Simulation summary

| crystal | space group | functional | formation energy from the elements [eV atom⁻¹] | measured |
|---|---|---|---|---|
| tetragonal BaWO4 | - | r2SCAN | -2.8 | formation enthalpy = -1703 kJ/mol (298 K) |
| chalcopyrite ZnSnP2 | - | PBE | -0.2 | formation enthalpy = -0.224 eV/atom |
| D024 ZrPd3 | P63/mmc | r2SCAN-L | -0.8 | formation enthalpy = -338 kJ/mol |
| CdI2-type CoBr2 | - | r2SCAN | -0.7 | formation enthalpy = -220.9 kJ/mol (C6, 298 K) |
| CdSiO3 | P21/c | vdW-DF-cx | -2.2 | formation enthalpy = -1189 kJ/mol (monoclinic, 298 K) |
| skutterudite PrRu4P12 | - | r2SCAN | -0.7 | - |
| rock-salt NaI | - | vdW-DF-cx | -1.3 | formation enthalpy = -287.7 kJ/mol (compiled standard enthalpy) |
| SnGeS3 | No. 14 | r2SCANh | -0.5 | - |